First-principles data

## monoclinic PdNi$_{4}$ in C2/m, (001) facet, 10.6 Å slab
MEAM (force field) results
surface energy γ: 2.00 J m-2

## L12 Pt$_{3}$Mn in Pm$\bar{3}$m, (111) facet, 11.3 Å slab
DFT (PBE) results
magnetization M: 1.13 μB/atom

## monoclinic ZrO$_{2}$, (001) facet, 5.2 Å slab
DFT-LDA results
E$_{vac}$ − E$_{CBM}$: 3.68 eV
lab value: ZrO2 (phase not stated): electron affinity = 2.5 eV

## tetragonal ordered Zr$_{0.5}$Ti$_{0.5}$O$_{2}$ in I$\bar{4}$m2, (100) facet, 7.8 Å slab
DFT (PBEsol) results
mean NN distance: 1.903 Å
slab thickness between the outermost nuclei: 6.622 Å
min. internuclear distance: 1.762 Å

## cubic TiMoRe$_{2}$ in Fm$\bar{3}$m, (110) facet, 4.4 Å slab
r²SCAN+SOC results
theoretical bandgap: 0.00 eV

## orthorhombic GaTaO$_{4}$ in Cmc2$_{1}$
revPBE results
theoretical bandgap: 2.37 eV
lab value: GaTaO4 (P2/c): band gap = 4.61 eV (powder, diffuse reflectance)

## tetragonal NaLaO$_{2}$ in I4$_{1}$/amd
MACE-MPA-0 (machine-learned potential) results
incompressibility: 86 GPa

## orthorhombic Na$_{4}$ZnCdS$_{4}$ in I222
DFT-LDA results
remark: doubtful: it includes the strain energy of another functional's geometry
ΔE$_{mix}$ vs. Ibam Na$_{2}$ZnS$_{2}$ and Ibam Na$_{2}$CdS$_{2}$: 7.167 meV atom⁻¹

## 3C-SiC in F$\bar{4}$3m
DFT-LDA results
atomic volume: 10.1 A^3/atom
lab value: volume = 10.35 Å³/atom (diffraction)

## IrPtSi2, (100) film, about 7 Å thick (on the ordered crystal's own axes)
DFT (PBEsol) results
WF: 4.95 eV

## NbN, (10$\bar{1}$0)-oriented film, ≈10-Å-thick layer
DFT (PBEsol) results
electronic density of states near the Fermi level (within about 0.2 eV): 0.502 states/eV per atom

## hexagonal HfVN$_{2}$ in P$\bar{6}$m2, (11$\bar{2}$0) facet, 4.4 Å slab
DFT (PBEsol) results
electronic density of states near the Fermi level (within about 0.2 eV): 0.807 states/eV per atom